DFT results

1. clean Cu(111), ordered monolayer of the phosphonic acid C12H24F3O3P (R-PO(OH)2 → RPO3H* + ½ H2, R = 12,12,12-trifluorododecyl), coverage 3.04 molecules nm⁻², 1 per surface cell: optB88-vdW on rev-vdW-DF2 geometries (remark: not checked against measurements) average reaction energy per adsorbate (uncoated surface and gas as reference, negative = favourable) -2.74 eV
2. clean Co(0001), reaction [C2H3O2]* + MoO2Cl2 → Cl* + [C2H3O2]MoO2Cl* at a full inhibitor layer of acetic acid (bound by AcOH → C2H3O2* + ½ H2; 6.8 per nm²), 1.47 nm² periodic slab, gas held at 10 Pa: transition-state theory on rev-vdW-DF2//r2SCAN+rVV10 (remark: not checked against measurements; no saddle was found; the adsorbed precursor is ionized, so this holds only at about one per cell; the products lie above the transition state; with estimated vibrations) log10(forward TOF / s⁻¹) at 400 °C, without the back reaction 0.2
3. polar orthorhombic (Pca21) Hf0.5Zr0.5O2 with Si on 3.12% of the cation sites and uncompensated vacancies on 1.56% of the O sites, stress-free, one quasi-random Zr16Hf15SiO63 cell, uniform polarization reversal through the tetragonal structure: DFT (LDA) (remark: the same calculation in r2SCAN+rVV10 missed its lab check; real films switch at far lower fields) forward intrinsic coercive field (maximum-slope estimate from the switching path) 11.4 MV/cm, backward intrinsic coercive field (maximum-slope estimate from the switching path) 7.5 MV/cm
4. rutile GeO2 (P42/mnm, #136), H interstitial adjacent to the Ge vacancy (H(i)–V(Ge)), charge -2, spin 1/2, about Cs symmetry, nucleus: Ge with 6 O at 1.76 to 1.97 Å, 1.91 Å from the atom with the most spin: DD-PBE0 on HSE06 geometries ⁷³Ge quadrupolar coupling constant 30.8 MHz, spin density integrated over the atom's Voronoi cell -0.008 electrons
5. amorphous SiO2 surface with an OH density of 4.1 nm⁻², bis(2,4-dimethylpentadienyl)ruthenium adsorbed, cell footprint 1.45 nm²: r2SCAN+rVV10 (remark: not checked against measurements; one patch of a glass that a learned potential made; the slab has a lower form) ΔE_ads for the molecularly adsorbed state (negative = stable) -1.28 eV
6. Cu adatom on Ni(111): RPBE shortest adatom–Ni bond length at the saddle point of the hop with the lowest activation energy 2.35 Å, height h at the TS of the most favorable hop, above the top atom of the clean surface 1.91 Å, Bader charge at the saddle point of the lowest-barrier hop 0.08 e, adatom spin moment magnitude (Hirshfeld) at the lowest-barrier hopping saddle point 0.04 μB
7. NiSi (Pnma, #62), Li incorporated on the Si sublattice (Li(Si)): PBEsol on r2SCAN geometries (remark: not checked against measurements) E_sol(Li), μ_Li = E_bulk(Li), μ_Si = E_bulk(Si) 0.74 eV
8. ZnBaGe (P63/mmc, #194): DFT (r2SCAN) lattice parameter a 4.425 Å, cell length c 9.780 Å; vs experimental value: a = 4.47, c = 9.62 Å (XRD)
9. the gas-phase reaction Sb(NEtMe)3 + NH3 → Sb(NH2)(NEtMe)2 + HNEtMe: PBE0-D3(BJ) (remark: not checked against measurements) enthalpy change of the reaction at 298 K 5.1 kJ/mol, entropy of reaction at 298 K and 1 bar 38 J/(mol K)
10. a-InGaZnO (In:Ga:Zn = 3:1:1), O atom (bonded to 3 In and 1 Ga; 3.03 Å from the defect) at an O vacancy (charge 0; the missing O was bonded to 3 In; nearest metals In at 1.9 Å, In at 1.9 Å, In at 2.0 Å, Ga at 3.5 Å and In at 3.8 Å): LAK on r2SCAN geometries (remark: such values missed their lab check; a learned potential made the glass) ¹⁷O quadrupole coupling C_Q (eQV_zz/h) -2.59 MHz
11. a free-standing (010) film of 6 cation layers cut from monoclinic (P21/c) Hf0.5Zr0.5O2, Hf and Zr in alternate planes, with 1 × (O replaced by 2 Cl) on each face per 27 Å² cell: PBEsol on r2SCAN+rVV10 geometries (remark: not checked against measurements) specific surface energy (mean of both faces, relative to the crystal and free HCl and H2O at 0 K) 1.04 J m⁻², formation energy relative to bulk monoclinic P21/c and gas-phase HCl and H2O at 0 K 288.5 meV per cation, oxygen-to-chlorine substitution energy of the bare film per O replaced by 2 Cl (reactant HCl, byproduct H2O, negative if favorable) -0.583 eV, absolute vacuum-level difference between the two surfaces 0.33 eV
12. free-standing (10-10) film of 4 cation layers cut from hexagonal (P-3m1) La2O3, clean slab, indexed to a 3.9 × 3.9 × 6.1 Å bulk cell: HSE06 on r2SCAN+rVV10 geometries (remark: not checked against measurements; it may have no barrier to the lower form; only metastable; the k-mesh can miss a band edge) EA (bulk band edge, higher-vacuum-level surface) 0.85 eV, E_vac − E_CBM(bulk) at the face with the lower vacuum level 0.82 eV
13. adatom of Ge on free-standing puckered monolayer GeS: rev-vdW-DF2 (remark: not checked against measurements) formation energy when neutral (from diamond-structure Ge) 1.49 eV, E^f(q = 0) at the Ge-rich limit 1.49 eV, E^f(q = 0) at the S-rich limit 1.95 eV
14. gaseous VBr4, name: vanadium tetrabromide: ωB97M-V//ωB97X-D3(BJ) (remark: not checked against measurements; unsure, as CCSD(T) disagrees; the double hybrid and the other functionals disagree) ionisation energy (vertical) 9.24 eV, adiabatic IP 9.07 eV
15. amorphous Si3N4, surface groups: 4.3 NH2/nm² + 4.3 NH/nm², reaction [C5H7O2]* + Mo(MeCp)(CO)2(NO) → [C5H7O2]Mo(MeCp)(CO)(NO)* + CO (Mo(MeCp)(CO)2(NO) = dicarbonyl(methylcyclopentadienyl)(nitrosyl)molybdenum) at a full inhibitor layer of acetylacetone (enol) (bound by Hacac + NH2* → C5H7O2* + NH3; 3.4 per nm²), 1.16 nm² periodic slab, gas held at 10 Pa: transition-state theory on rev-vdW-DF2//r2SCAN+rVV10 (remark: not checked against measurements; from a constrained structure, not a true saddle; its edge-sharing tetrahedra may be unusually reactive; one patch of a glass that a learned potential made; the slab has a lower form; with estimated vibrations) Arrhenius activation energy at 250 °C, relative to the adsorbed state 1.61 eV, common logarithm of the forward reaction rate coefficient (per second, from the adsorbed state) at 250 °C -3.1, log10 of the back-reaction rate constant in s⁻¹ at 250 °C 7.6, log10 of the reactive sticking coefficient at 250 °C -16.8
16. gas-phase reaction CdMe2 + HF → CdMeF + CH4: PBE0-D3(BJ) absolute wavenumber of the transition state's imaginary normal mode 1062 cm⁻¹, F···H separation in the TS structure for the bond undergoing scission 1.190 Å, Cd···C separation in the TS structure for the bond undergoing scission 2.334 Å, C···H separation in the TS structure for the nascent bond 1.383 Å, Cd···F separation in the TS structure for the nascent bond 2.272 Å
17. Sb-doped 3C-SiC (F-43m) with 3.12% of the Si sites substituted (1.5×10²¹ cm⁻³), without spin-orbit coupling, periodic arrangement of neutral dopant atoms, undoped bulk r2SCAN cell dimensions: TASK on r2SCAN geometries (remark: the same calculation in HSE06 missed its lab check) calculated Eg(charged) − Eg(neutral) for the undoped host with as many extra electrons in jellium -0.045 eV, electron effective mass from the plasma frequency (undoped host in jellium, same n) 0.346 m_e, bare plasma frequency ωp of the dopant-free host with equally many electrons in jellium 2.45 eV
18. amorphous MoO3 with 4.1 × 10¹⁴ OH/cm² (model of Mo native oxide), reaction O-H* + MoCl5 → O-MoCl4* + HCl at a full inhibitor layer of ethanol (bound by EtOH + OH* → C2H5O* + H2O; 3.4 per nm²), less one molecule per cell,, 1.46 nm² periodic slab, gas held at 10 Pa: transition-state theory on optB88-vdW//r2SCAN+rVV10 (remark: not checked against measurements; a structure isn't fully relaxed; from a constrained structure, not a true saddle; its electronic state is in doubt; one patch of a glass that a learned potential made; the top may be a constrained point on the way into the layer; with estimated vibrations) Arrhenius activation energy at 400 °C, relative to the adsorbed state 0.52 eV, common logarithm of the forward reaction rate coefficient (per second, from the adsorbed state) at 400 °C 10.0, log10 of the back-reaction rate constant in s⁻¹ at 400 °C 13.1, log10 of the reactive sticking coefficient at 400 °C 0.0
19. surface reaction Al(CH3)3(ads) + MoO2Cl2(ads) → Al(CH3)3Cl(ads) + MoO2Cl(ads) on Mo(111): optB88-vdW//rev-vdW-DF2 (remark: this method puts whole depositions too far uphill) ΔE_rxn (species adsorbed separately) 0.80 eV
20. P-doped (11-21)[1-100] symmetric tilt GB in hcp Ru, 1 solute atom per 0.84 nm²: DFT (r2SCAN) (remark: not checked against measurements; the host has moments that may be an artifact) ΔE_seg,FS from substitutional bulk Ru, minimum-energy site on either fracture surface, negative if bound -3.39 eV
21. hydroxylated m-HfO2(-111) with 2.3 terminal and 2.3 bridging OH/nm², etch step *Hf + *OH + HF(g) → *Hf-F + H2O(g) (HF turning OH into H2O), simulation cell with a 1.31 nm² cross-section parallel to the surface: rev-vdW-DF2//r2SCAN+rVV10 (remark: not checked against measurements; a better way to the gas may need less) desorption energy (E_des) of the gas-phase product 1.04 eV
22. clean Si(001)-2×1, strained by −3.0% in its plane, reaction SiH4(g) → SiH3* + H* (dissociative adsorption) at the two atoms of one dimer (bare Si and bare Si), 2.22 nm² cell: transition-state theory on HSE06-D3(BJ)//r2SCAN+rVV10 (remark: r2SCAN+rVV10 missed its lab check on barriers) log10 of the number of barrier crossings per second per free site from the gas at 1 Torr, 400 °C 3.8, log10 of the number of barrier crossings per second per free site from the gas at 1 Torr, 600 °C 3.7, log10 of the number of barrier crossings per second per free site from the gas at 1 Torr, 800 °C 3.6, log10 of the number of barrier crossings per second per free site from the gas at 1 Torr, 1000 °C 3.6, log10(k/s⁻¹) from the adsorbed state at 400 °C 9.5, log10(k/s⁻¹) from the adsorbed state at 600 °C 10.1
23. Th at the fcc Ir Σ5 (210)[001] symmetric tilt GB, substituted for Ir where the boundary is most open, one solute atom per 0.83 nm² of grain boundary: DFT (r2SCAN) (remark: this method missed its lab check) segregation energy relative to a substitutional site in bulk Ir (negative = favorable segregation) -3.05 eV
24. the gas-phase reaction Hf(CH3O)3Cp + HOSiH2OSiH2OH → Hf(OSiH2OSiH2OH)(CH3O)2Cp + CH3OH, second reactant: a molecular model of a pair of neighbouring silanols; surface modeled: silica: PBE0-D3(BJ)//ωB97X-D3(BJ) (remark: not checked against measurements; the saddle lies below the separated products; a proton relay through the neighboring OH wasn't searched, and can be far lower) singlet TS enthalpy relative to isolated reactants (T = 298 K) -59.1 kJ/mol
25. amorphous In-Zn-O with In:Zn = 5:1, In atom (bonded to 4 O; 3.88 Å from the defect) at an O vacancy holding two H (charge +2; as one H on metal and a hydroxyl; the missing O was bonded to 4 In and 1 Zn; nearest metals Zn at 2.0 Å, In at 2.3 Å, In at 2.6 Å, In at 2.7 Å and In at 2.8 Å): HSE06 on r2SCAN geometries (remark: such values missed their lab check, which had only other elements; a learned potential made the glass) C_Q(¹¹⁵In) 337 MHz
26. amorphous InGaZnO4 of low density (5.24 g/cm³), Ga atom (bonded to 4 O at 1.85 to 1.93 Å), defect-free, quenched sample 2: LAK on r2SCAN geometries (remark: such values missed their lab check; a learned potential made the glass) ⁷¹Ga quadrupole coupling constant (C_Q) -18.4 MHz
27. CH2OH/C49-TiSi2(021) (Si-terminated, a < c < b): RPBE//rev-vdW-DF2 (remark: the same calculation in rev-vdW-DF2 missed its lab check) E_f [CH4(g)/H2O(g)/H2(g) reference] 1.26 eV
28. bare TiN(100), tricarbonyl(trimethylenemethane)ruthenium adsorbed on a full inhibitor layer of bis(dimethylamino)dimethylsilane (bound by SiMe2(NMe2)2 → SiC4H12N* + C2H6N*; 1.1 per nm²), less one molecule per cell,, 1.78 nm² cell, gas at 10 Pa: transition-state theory on r2SCAN+rVV10 (remark: not checked against measurements; its electronic state is in doubt; the adsorbed precursor has a lower state, perhaps behind a barrier; with estimated vibrations) log10 of the equilibrium fractional coverage of the molecular (non-dissociated) precursor state at 250 °C, ignoring its reactions -6.3
29. the reaction SiClCH2CHCH2* → CH2CHCH2* + SiCl* on Si-terminated PtSi(011) (axes b < a < c): rev-vdW-DF2 (remark: this method missed its lab check; the barrier may be far too high, as the path may not begin at the reactant's lowest pose) Ea from the adsorbed reactant 0.63 eV
30. clean Si(001)-2×1, with one Ge atom in the nearest like top site that isn't bonded to the site, reaction SiH2Cl2(g) → SiHCl2* + H* (dissociative adsorption) at the two atoms of one dimer (bare Si and bare Si), 2.36 nm² cell: HSE06-D3(BJ)//r2SCAN+rVV10 (remark: r2SCAN+rVV10 missed its lab check on barriers) ΔE‡ (from the adsorbed state) 0.26 eV, ETS − E(separated reactants) -0.38 eV, activation energy of the reverse reaction 2.11 eV, effective energy barrier (largest climb from any state to any later state on the path) 0.26 eV
31. gaseous CrO3, name: chromium trioxide: ωB97M-V//ωB97X-D3(BJ) (remark: unsure, as CCSD(T) disagrees; the double hybrid and the other functionals disagree) adiabatic IP 11.43 eV
32. 4-atom silver nucleus on clean θ-TaN(0001) (Ta-terminated), non-reacted adsorption configuration: r2SCAN+rVV10 (remark: this method missed its lab check; the slab's magnetism may be an artefact) energy of the heaped or upright form less the flat-lying form 1.21 eV